Computed values

Q: What does rigid-ion Morse (force field) give for Mg₂ZnO₃ (space group P3̄m1, No. 164) (-0.8% [11̄00] uniaxial strain)?
A: The mean atomic volume is 9.3 Å3/atom.

Task: estimate the PET-OMat-S+D3(BJ) (machine-learned potential) result for HfSi₂O₆ (space group C222, No. 21).
Answer: mean atomic volume 17.0 Å3/atom

Task: estimate the DFT-PBE result for MgZnO₂ (space group P3m1, No. 156).
Answer: computed minimum direct energy gap 1.717 eV
Measurements on MgZnO2 (alloy, P63mc) find a band gap of 4.5 eV (film).

Q: What does DFT-PBEsol give for RbZn₂Al₂ (space group I4/mmm, No. 139)?
A: The mean atomic volume is 22.5 Å3/atom.

Task: estimate the SCAN result for RuCuAl₂ (space group Cmmm, No. 65) ((100)-plane biaxial strain: -1.5%).
Answer: computed band gap 0.00 eV

Task: estimate the DFT-PBEsol result for Mn3PtTe4 (space group C2/m) (spins ferromagnetic).
Answer: magnetic moment 1.28 μB/atom

Task: estimate the DFT-PBEsol result for fluorite magnesium fluoride (space group Fm3̄m, No. 225) (-3% [110] uniaxial strain).
Answer: effective mass of electrons 0.49 m_0

Q: What does DFT-PBE give for Au₃Cd₂ (space group C2/m, No. 12) (+1% [010] uniaxial strain)?
A: The D(E) averaged from about 0.2 eV below to about 0.2 eV above E_F is 0.260 states/eV per atom.

Task: estimate the DFT-r2SCAN result for GeZnO₂ (space group P3m1, No. 156).
Answer: ΔE_f -1.09 eV per atom

Task: estimate the DFT-PBEsol result for a two-dimensional (2D) nanosheet of GeSb₂STe₃ (uniaxial ε = -1.6% along the shortest lattice translation).
Answer: strain energy 1.791 meV atom⁻¹ and uniaxial stress as force per unit width (positive for tension) -1.567 N/m

Q: What does DFT-PBEsol give for Li2HfO3 (space group C2/m) (+3% biaxial strain in the (001) plane, other dimensions held)?
A: The strain energy is 19.25 meV atom⁻¹ and the mean in-plane stress (negative in compression) is 8.860 GPa.

Task: estimate the DFT-PBEsol result for HfZr₃Si₄ (space group Pm, No. 6).
Answer: ΔE_f -1.00 eV per atom

Task: estimate the TPSS result for Ge₂PbC₃ (space group P3m1, No. 156) (-1.5% [0001] uniaxial strain).
Answer: D(E) averaged from about 0.2 eV below to about 0.2 eV above E_F 0.143 states/eV per atom

Task: estimate the DFT-PBEsol result for Li₄NiF₇ (space group F4̄3m, No. 216).
Answer: mean atomic volume 11.8 Å3/atom

Q: What does PBE0 give for TiO2-II (space group Pbcn)?
A: The computed minimum direct energy gap is 4.914 eV.
Experimentally, TiO2 (anatase, I41/amd) has a smallest direct gap of 3.5 eV.

Q: What does DFT-r2SCAN give for Hf5CN4 (space group R-3m)?
A: The D(E) averaged from about 0.2 eV below to about 0.2 eV above E_F is 0.294 states/eV per atom.

Task: estimate the DFT (LDA) result for GeSn₅N₈ (space group Pm, No. 6).
Answer: effective mass of electrons 0.13 m_0

Q: What does PBE+D3(BJ) give for arsenic pentafluoride (space group I4/m, No. 87) (at 2 GPa) (remark: without LO-TO splitting)?
A: The top zone-centre optical mode is 740 cm⁻¹.

Task: estimate the DFT-r2SCAN result for TiSiC₂ (space group P6₃mc, No. 186) (remark: doubtful: it includes the strain energy of another functional's geometry).
Answer: ΔE_f -0.25 eV per atom

Q: What does DFT-PBEsol give for TaW₂N₃ (space group Amm2, No. 38) ((100)-plane biaxial strain: -1.5%)?
A: The lattice constant a is 2.900 angstrom, the unit-cell parameter b is 2.830 angstrom, the c-axis length is 14.71 angstrom, the D_calc is 16.25 g/cm^3, the average nearest-neighbour interatomic distance is 2.180 angstrom and the shortest center-to-vertex distance in the Ta coordination polyhedron is 2.191 angstrom.

Task: estimate the DFT-r2SCAN result for TiWAl₆ (space group P4/mmm, No. 123).
Answer: D(E) averaged from about 0.2 eV below to about 0.2 eV above E_F 0.253 states/eV per atom

Q: What does MACE-MPA-0 (machine-learned potential) give for Mn₂AuIn (space group P4/mmm, No. 123) ((110)-plane biaxial strain: +1%)?
A: The mean atomic volume is 17.3 Å3/atom.

Task: estimate the PET-OMAD-S (machine-learned potential) result for Pt₂GeSi (space group Pmma, No. 51) ((001)-plane biaxial strain: -2%).
Answer: strain energy 10.32 meV atom⁻¹ and mean in-plane stress (negative in compression) -5.561 GPa

Q: What does SCAN give for Zr₂TiMoSe₈ (space group P2/m, No. 10) (remark: doubtful: the average over energy may be far from the value at the Fermi level itself, and can even change the other way)?
A: The D(E) averaged from about 0.4 eV below to about 0.4 eV above E_F is 0.419 states/eV per atom.

Task: estimate the rigid-ion Morse (force field) result for iron(III) oxide (space group R3̄c, No. 167) ((0001)-plane biaxial strain: -1%).
Answer: strain energy 2.428 meV atom⁻¹ and mean in-plane stress (negative in compression) -4.138 GPa

Task: estimate the PBE+D3(BJ) result for Ag₄ClI₃ (space group P3m1, No. 156).
Answer: effective mass of electrons 0.24 m_0

Q: What does DFT-r2SCAN give for HZO (space group Cmmm, No. 65)?
A: The total energy with respect to the I41/a structure is 12.10 meV atom⁻¹.

Q: What does PET-OMAD-S (machine-learned potential) give for Cs₂PbF₆ (space group Fm3̄m, No. 225)?
A: The mean atomic volume is 21.9 Å3/atom.

Task: estimate the SevenNet-0 (machine-learned potential) result for In₂GaN₃ (space group Imm2, No. 44).
Answer: mean atomic volume 14.6 Å3/atom

Task: estimate the r2SCAN+SOC result for a sheet of Cu2SO4.
Answer: mean in-plane stiffness (2D Young's modulus) 34.91 N/m

Q: What does DFT-r2SCAN give for HfCoB₂ (space group I4̄m2, No. 119) (remark: doubtful: it includes the strain energy of another functional's geometry)?
A: The ΔE_f is -0.41 eV per atom.

Q: What does DFT-PBE give for 4H-silicon carbide (P63mc starting geometry (form 1))?
A: The computed minimum direct energy gap is 3.330 eV.
Measurements on SiC (3C, F-43m) find a smallest direct gap of 6.0 eV (298 K).